Simulation summary

We ran DFT-PBE on Fe1 Ni2 O4 in Fd-3m, No. 227 (remark: doubtful) and found that its density of electronic states g(E) within roughly 0.4 eV on either side of the Fermi level is 0.757 states/eV per atom. We ran DFT-PBE on ordered KCl<sub>0.5</sub>Br<sub>0.5</sub> in P4/mmm, No. 123 (at 1.5 GPa) and found that its unit-cell parameter a is 4.505 Å, its cell length c is 6.371 Å, its volumetric mass density is 2.486 g/cm³, its nearest-neighbor distance averaged over all atoms is 3.185 Å, its minimum first-shell coordination distance d<sub>min</sub> of Br is 3.185 Å and its largest Br–ligand distance in the first coordination shell is 3.186 Å. When NiFe (P4/mmm) is measured, a = 2.533, c = 3.582 Å (diffraction). When NiFe (tetrataenite, P4/mmm) is measured, the density is 8.28 g/cm³. When L10 NiFe in P4/mmm, No. 123 is calculated with DFT-PBEsol, the unit-cell parameter a is 2.474 Å, the cell length c is 3.522 Å, the volumetric mass density is 8.822 g/cm³ and the nearest-neighbor distance averaged over all atoms is 2.474 Å. When YFeO3 in Pm-3m is calculated with DFT-PBE, the net magnetization is 0.52 μ_B/atom. We ran DFT-HSE06 on MoReS4 in P-6m2 (at 1 GPa) and found that its largest atomic spin magnetic moment is 0.775 Bohr magnetons. We ran WC on Ge1 Ni1 W1 in Amm2, No. 38 (at the lattice parameters of WGeSi) and found that its density of electronic states g(E) within roughly 0.4 eV on either side of the Fermi level is 0.961 states/eV per atom. We ran DFT-PBEsol on LuNi2B2C in I4/mmm and found that its ρ × λ parallel to the c axis is 9.989 10⁻¹⁶ Ω m². We ran DFT-r2SCAN on Au2 Cu1 In3 Sn6 in Cm, No. 8 (remark: doubtful: it includes the strain energy of another functional's geometry) and found that its heat of formation is 0.04 eV atom⁻¹. We ran DFT-PBE on Co1 Ir2 Ni1 Si4 in Pm, No. 6 (+3.6% shear, axes [001] and [010]) and found that its calculated electronic band gap is 0.00 eV. We ran PET-MAD-S 1.6+D3(BJ) (machine-learned potential) on Ga3AlN4 in P-43m (+0.8% biaxial strain in the (001) plane) and found that its lowest zone-center optical phonon frequency (negative if imaginary) is 197.3 cm^-1. We ran PET-OMat-S (machine-learned potential) on Hf2 Mo1 N4 W1 in P4mm, No. 99 and found that its heat of formation is -0.96 eV atom⁻¹. When Ba3 Bi3 La2 in P-4m2, No. 115 is calculated with PBE+D3(BJ), the density of electronic states g(E) within roughly 0.2 eV on either side of the Fermi level is 1.223 states/eV per atom. When Nd<sub>2</sub>O<sub>2</sub>Se (neodymium oxyselenide) in P-3m1, No. 164 is calculated with DFT-PBEsol, the density of electronic states g(E) within roughly 0.2 eV on either side of the Fermi level is 4.937 states/eV per atom, the spin polarization P close to the Fermi level is 100 % and the largest atomic spin magnetic moment is 3.015 Bohr magnetons. We ran DFT (LDA) on LuTaO4 in Pc and found that its B<sub>0</sub> is 172 GPa. When cubic cesium silver indium chloride (+4.5% biaxial strain parallel to (001), zero out-of-plane strain) is calculated with PET-OMAD-S (machine-learned potential), the strain energy is 19.09 meV/atom and the average in-plane stress (tensile positive) is 1.892 GPa. When Ti1 W4 in C2/m, No. 12 (uniaxial strain ∥ [010]: -0.75%) is calculated with DFT-PBE, the calculated electronic band gap is 0.00 eV.